{"compound": "AlNa3P2", "space_group": "C2/c, No. 15", "method": "r2SCAN", "remark": "doubtful", "directionally averaged hole effective mass (harmonic mean) [m₀]": 1.574}
{"compound": "KBBF (Be2KBO3F2)", "space_group": "R32, No. 155", "system": "(0001) biaxial strain, ε = -1.5%", "method": "PET-MAD-S 1.6 (machine-learned potential)", "total energy per atom referenced to zero strain [meV atom⁻¹]": 4.667, "mean in-plane normal stress in the tension-positive convention [GPa]": -4.229}
{"compound": "Ge2ZrNbO6", "space_group": "Pmm2, No. 25", "method": "LDA", "electronic DOS in a window of about ±0.2 eV centered on the Fermi energy [states/eV per atom]": 0.220}
{"compound": "RuNiF6", "system": "sheet", "method": "PBEsol", "remark": "not the ground state", "electron affinity [eV]": 6.80}
{"compound": "fluorite-type cobalt disilicide", "space_group": "Fm-3m, No. 225", "system": "+1% axial strain in the [111] direction", "measured": "unstrained CoSi2 (Fm-3m): volume = 12.87 Å³/atom (diffraction)", "method": "PBEsol", "V/N [Å³/atom]": 12.6}
{"compound": "Mo4Te3S5", "space_group": "Cm, No. 8", "method": "PBE+D3(BJ)", "theoretical bandgap energy [eV]": 0.55}
{"compound": "bismuth telluride (Bi2Te3)", "space_group": "R-3m, No. 166", "measured": "smallest direct gap = 0.18 eV", "method": "GW (G0W0@PBE)", "theoretical smallest direct gap [eV]": 0.477}
{"compound": "SnGeSc4Se4Te4", "system": "two-dimensional structure", "method": "PBE", "remark": "doubtful: it includes the strain energy of another functional's geometry", "formation enthalpy [eV per atom]": -1.11}
{"compound": "bcc titanium", "method": "LDA", "electronic DOS in a window of about ±0.2 eV centered on the Fermi energy [states/eV per atom]": 2.304, "average Fermi velocity [10⁵ m/s]": 2.980}
{"compound": "HgCu3NiCo3", "space_group": "P-6m2, No. 187", "method": "PET-OMat-S (machine-learned potential)", "G_VRH [GPa]": 51.90, "E_VRH [GPa]": 139.5, "elastic constant C11 [GPa]": 226.0, "elastic constant C12 [GPa]": 117.9, "elastic constant C13 [GPa]": 101.4, "elastic constant C33 [GPa]": 248.9}
{"compound": "Ni3Co4Fe", "space_group": "P-4m2, No. 115", "method": "PET-OMat-S (machine-learned potential)", "elastic constant C44 [GPa]": 141.0, "Poisson's ratio (Voigt–Reuss–Hill average)": 0.283, "longitudinal wave velocity of the polycrystalline aggregate [km s⁻¹]": 5.862, "transverse elastic wave velocity in the polycrystal [km s⁻¹]": 3.227, "elastic Debye temperature θ_D [K]": 482.6}
{"compound": "HfSi4C5", "space_group": "I-4, No. 82", "method": "GFN1-xTB (tight binding)", "G_VRH [GPa]": 87.85, "E_VRH [GPa]": 226.4, "elastic constant C11 [GPa]": 270.4, "elastic constant C12 [GPa]": 126.0, "elastic constant C13 [GPa]": 137.8}
{"compound": "Co2LaB2", "space_group": "I4/mmm, No. 139", "system": "(001) biaxial strain, ε = -0.8%", "method": "SevenNet-0 (machine-learned potential)", "V/N [Å³/atom]": 13.1}
{"compound": "NbSTe", "space_group": "P-6m2, No. 187", "method": "MACE-MPA-0 (machine-learned potential)", "remark": "doubtful: it includes the strain energy of another functional's geometry", "formation enthalpy [eV per atom]": -0.68}
{"compound": "Al2CuRh", "space_group": "P4mm, No. 99", "method": "MACE-MPA-0 (machine-learned potential)", "formation enthalpy [eV per atom]": -0.50}
{"compound": "gallium selenide (GaSe)", "system": "two-dimensional structure", "method": "PBEsol", "electron affinity [eV]": 3.78}